According to PBEsol, Pd at the Cu position (8-fold site) in orthorhombic Sr5Cu3 (Fmmm) (1 in 12) has a DOS within ~0.4 eV of EF of 0.662 states/eV per atom.

According to HISS, a (100) thin film of KAuBr3 (about 11 Å thick (on the ordered crystal's own axes), with I for the outermost Br) has a conduction band minimum below the vacuum level of 5.13 eV.

At the HSE06 level, Li at the Ag position in tetragonal La5AgSn2 (I4/mmm) (1 in 4) shows a ΔE_sub of -0.07 eV.

At the HSE06 level, Ba2GeSe4 (P21/m) shows a calculated largest energy gap near the Fermi level of 2.424 eV and a calculated E_gap (HOMO-LUMO) of 2.424 eV.

At the r2SCAN+SOC level, the (11-20) surface of trigonal SrMgAu2Ge2 (P-3m1) (8.9 Å film) shows an electron work function of 3.88 eV.

At the r2SCAN level, a neutral Ag-on-Mg antisite in Mg2Sc3Ag3 (P-1) (32-atom cell) shows a DOS within ~0.4 eV of EF of 0.745 states/eV per atom.

According to LDA, the (10-11) surface of trigonal Cu2SnP2 (P-3m1) (8.8 Å film) (remark: doubtful: it includes the strain energy of another functional's geometry) has a surface energy of 0.65 J/m2.

At the rev-vdW-DF2 level, triclinic GeSnSSe3 (P1) shows a volume per atom of 23.9 A^3/atom.

At the PBEsol level, a (11-20) film of TiVC2 (about 7 Å thick (on the ordered crystal's own axes), with Cr for the outermost V) shows an electron work function of 4.02 eV.

Experiment gives undoped BaZrO3 (cubic perovskite, Pm-3m) a band gap of 4.76 eV (UV-visible transmittance). According to HSE06, C at the O position (6-fold site) in tetragonal BaZrO3 (barium zirconium oxide) (I4/mcm) (1 in 24) has a calculated largest energy gap near the Fermi level of 2.194 eV, a calculated E_gap (HOMO-LUMO) of 2.194 eV, a cell spin magnetic moment of 2 μB and a maximum atom-resolved spin moment of 1.162 μB.

According to r2SCAN, cubic K2HfNbO6 (Fm-3m) has an a of 8.145 Å.

According to rMS-RPBEl, the neutral At vacancy (next to 1 Mg and 2 Sn) in a sheet of MgSnAt4 (36-atom cell) has a calculated largest energy gap near the Fermi level of 0.865 eV and a calculated E_gap (HOMO-LUMO) of 0.515 eV.